Calculated properties

TiWO₄ (Pnc2), -2.4% uniaxial strain parallel to [100] by PBEsol → lattice parameter along the a axis 4.822 Å, length of lattice vector b 4.665 Å, c lattice constant 5.649 Å, density 7.727 g/cc, mean nearest-neighbour distance 1.939 Å, smallest first-neighbour distance of oxygen 1.923 Å
Pd3Ni3GeSi2 (Pm), -3% uniaxial strain along [100] by PBEsol → lattice parameter along the a axis 6.023 Å, length of lattice vector b 3.461 Å, c lattice constant 6.181 Å, density 9.094 g/cc, mean nearest-neighbour distance 2.332 Å, smallest first-neighbour distance of nickel 2.272 Å
AlRuLa₂O₆ (P4/mmm), pressurized to 12 GPa by PBEsol → lattice parameter along the a axis 3.789 Å, c lattice constant 7.573 Å, density 7.665 g/cc, mean nearest-neighbour distance 2.025 Å, smallest first-neighbour distance of aluminum 1.818 Å, d_max from Al to its first coordination shell 1.895 Å
Fe₉Y₄Ge₂Si₃ (R3̄m) by PBE → lattice parameter along the a axis 5.180 Å, c lattice constant 35.00 Å
chalcopyrite CuInSe2 (I-42d), +1.5% uniaxial strain along [110] by PBE → lattice parameter along the a axis 5.915 Å, c lattice constant 11.69 Å, density 5.462 g/cc, mean nearest-neighbour distance 2.502 Å, smallest first-neighbour distance of copper 2.452 Å, d_max from Cu to its first coordination shell 2.457 Å [observed: unstrained CuInSe2 (chalcopyrite, I-42d): a = 5.789, c = 11.612 Å (298 K), density 5.74 g/cm³]
NbCu₃S₂Te₂ (Cmm2) by PBEsol → lattice parameter along the a axis 7.834 Å, length of lattice vector b 7.995 Å, c lattice constant 5.533 Å, density 5.778 g/cc, mean nearest-neighbour distance 2.333 Å
Sn2Re2S7Se (P3m1), +2% biaxial strain in the (0001) plane by PBE+D3(BJ) → lattice parameter along the a axis 3.505 Å, c lattice constant 23.29 Å, density 6.120 g/cc, mean nearest-neighbour distance 2.527 Å, smallest first-neighbour distance of selenium 2.547 Å, d_max from Se to its first coordination shell 2.547 Å
palmierite-type barium orthovanadate by PBE+U → lattice parameter along the a axis 5.881 Å, c lattice constant 21.43 Å [observed: a = 5.762, c = 21.29 Å (Sr3(PO4)2 type, single crystal, X-ray diffraction)]
ordered Ta₀.₈Nb₀.₂N (P6̄m2) by PBEsol → lattice parameter along the a axis 2.926 Å, c lattice constant 14.34 Å, density 13.85 g/cc, mean nearest-neighbour distance 2.213 Å
fluorite-type platinum dialuminide by r2SCAN → lattice parameter along the a axis 5.904 Å, density 8.037 g/cc, mean nearest-neighbour distance 2.557 Å [observed: a = 5.922 Å (cubic), density 7.963 g/cm³ (X-ray)]
WSiC₂ (P6₃mc), biaxially strained by +1.5% in the (0001) plane by PBE → lattice parameter along the a axis 3.152 Å, c lattice constant 11.19 Å, density 8.140 g/cc, mean nearest-neighbour distance 1.956 Å, smallest first-neighbour distance of tungsten 2.051 Å, d_max from W to its first coordination shell 2.122 Å
Nb3CN2 (C2/m) by PBEsol → lattice parameter along the a axis 10.33 Å, length of lattice vector b 3.112 Å, c lattice constant 8.811 Å, density 8.265 g/cc, mean nearest-neighbour distance 2.184 Å, cell angle beta (conventional cell) 115.3 deg
FeRuAl₂O₆ (R3) by PBEsol (remark: doubtful) → lattice parameter along the a axis 4.932 Å, c lattice constant 13.33 Å, density 5.445 g/cc, mean nearest-neighbour distance 1.895 Å, smallest first-neighbour distance of oxygen 1.857 Å, d_max from O to its first coordination shell 2.086 Å
Zn₄PbSe₅ (I4/mmm), pressurized to 4.5 GPa by PBE → lattice parameter along the a axis 3.910 Å, c lattice constant 26.71 Å, density 7.023 g/cc, mean nearest-neighbour distance 2.590 Å, smallest first-neighbour distance of lead 2.765 Å, d_max from Pb to its first coordination shell 2.884 Å
InBiS2 (P-6m2) by PBEsol → lattice parameter along the a axis 3.824 Å, c lattice constant 8.798 Å, density 5.781 g/cc, mean nearest-neighbour distance 2.705 Å, smallest first-neighbour distance of bismuth 2.803 Å, d_max from Bi to its first coordination shell 2.803 Å
chalcopyrite silver indium selenide (I4̄2d), pressurized to 1.5 GPa by PBEsol → lattice parameter along the a axis 6.011 Å, c lattice constant 11.75 Å, density 5.953 g/cc, mean nearest-neighbour distance 2.582 Å [observed: AgInSe2 (chalcopyrite, I-42d) at ambient pressure: a = 6.102, c = 11.69 Å (298 K), density 5.81 g/cm³ (X-ray)]
SmO (Fm3̄m), pressurized to 12 GPa by PBE → lattice parameter along the a axis 4.882 Å, density 9.499 g/cc, mean nearest-neighbour distance 2.441 Å, smallest first-neighbour distance of samarium 2.441 Å, d_max from Sm to its first coordination shell 2.441 Å, relative volume variation -8.908 % [observed: SmO (rock salt, Fm-3m) at ambient pressure: a = 4.941 Å (powder)]
ordered Ta₀.₅Nb₀.₅N (P6̄m2), biaxially strained by +3% in the (0001) plane by PBEsol → lattice parameter along the a axis 3.041 Å, c lattice constant 5.446 Å, density 11.50 g/cc, mean nearest-neighbour distance 2.219 Å, smallest first-neighbour distance of nitrogen 2.216 Å, d_max from N to its first coordination shell 2.227 Å
Ti₂Hf₂C₃N (R3m) by PBE → lattice parameter along the a axis 3.176 Å, c lattice constant 30.88 Å, density 9.282 g/cc, mean nearest-neighbour distance 2.215 Å, smallest first-neighbour distance of nitrogen 2.251 Å, d_max from N to its first coordination shell 2.265 Å
Ga₆AsSb₅ (Cm), biaxially strained by +1% in the (001) plane by r2SCAN → lattice parameter along the a axis 18.80 Å, length of lattice vector b 4.334 Å, c lattice constant 8.546 Å, density 5.406 g/cc, mean nearest-neighbour distance 2.599 Å, smallest first-neighbour distance of gallium 2.499 Å
W₂CoMnO₈ (P2), -0.75% uniaxial strain parallel to [001] by PBEsol → lattice parameter along the a axis 4.641 Å, length of lattice vector b 5.684 Å, c lattice constant 4.906 Å, density 7.821 g/cc, mean nearest-neighbour distance 1.892 Å, smallest first-neighbour distance of oxygen 1.817 Å
HfZrSe4 (R-3m) by PBEsol → lattice parameter along the a axis 4.947 Å, c lattice constant 17.87 Å, density 7.704 g/cc, mean nearest-neighbour distance 2.662 Å, shortest Zr nearest-neighbor distance 2.681 Å
VYS₆, ultrathin sheet by PBEsol (remark: not the ground state; doubtful) → lattice parameter along the a axis 3.362 Å, length of lattice vector b 5.013 Å, mean nearest-neighbour distance 2.276 Å, thickness excluding van der Waals radii 6.334 Å, smallest first-neighbour distance of vanadium 2.391 Å, d_max from V to its first coordination shell 2.624 Å
ZrTi3Si4 (Pm), at 4 GPa by r2SCAN → lattice parameter along the a axis 5.047 Å, length of lattice vector b 3.647 Å, c lattice constant 6.586 Å, density 4.755 g/cc, mean nearest-neighbour distance 2.487 Å, smallest first-neighbour distance of titanium 2.545 Å
V₂NiO₃F₆ (Cc) by PBE+U → lattice parameter along the a axis 9.235 Å, length of lattice vector b 5.317 Å, c lattice constant 13.32 Å, cell angle beta (conventional cell) 90.60 deg
AlGaIn₆N₈ (Pm), biaxially strained by -0.5% in the (001) plane by PBE → lattice parameter along the a axis 5.994 Å, length of lattice vector b 3.460 Å, c lattice constant 11.38 Å, density 6.318 g/cc, mean nearest-neighbour distance 2.074 Å, smallest first-neighbour distance of aluminum 1.885 Å
ordered LiCl₀.₈Br₀.₂ (Immm), biaxially strained by -1.2% in the (010) plane by PBEsol → lattice parameter along the a axis 3.585 Å, length of lattice vector b 5.186 Å, c lattice constant 17.94 Å, density 2.553 g/cc, mean nearest-neighbour distance 2.502 Å, smallest first-neighbour distance of bromine 2.593 Å
lithium bromide, ultrathin sheet by PBEsol (remark: doubtful) → lattice parameter along the a axis 4.278 Å
ScNa₂Te₂F (Cmmm) by PBE → lattice parameter along the a axis 8.262 Å, length of lattice vector b 8.621 Å, c lattice constant 4.383 Å, density 3.884 g/cc, mean nearest-neighbour distance 2.613 Å
In6Sb5N (P31m), -2.4% biaxial strain in the (0001) plane by r2SCAN → lattice parameter along the a axis 7.491 Å, c lattice constant 7.364 Å, density 6.087 g/cc, mean nearest-neighbour distance 2.527 Å, smallest first-neighbour distance of nitrogen 2.183 Å, d_max from N to its first coordination shell 2.202 Å
PdPt₃Si₄ (Pm), -1.5% uniaxial strain parallel to [100] by PBEsol → lattice parameter along the a axis 5.475 Å, length of lattice vector b 3.605 Å, c lattice constant 5.969 Å, density 11.33 g/cc, mean nearest-neighbour distance 2.416 Å, smallest first-neighbour distance of platinum 2.409 Å
lithium bismuthate (R3̄c), biaxially strained by -1% in the (0001) plane by PBEsol → lattice parameter along the a axis 5.350 Å, c lattice constant 14.36 Å, density 7.386 g/cc, mean nearest-neighbour distance 1.931 Å, smallest first-neighbour distance of lithium 1.887 Å, d_max from Li to its first coordination shell 1.887 Å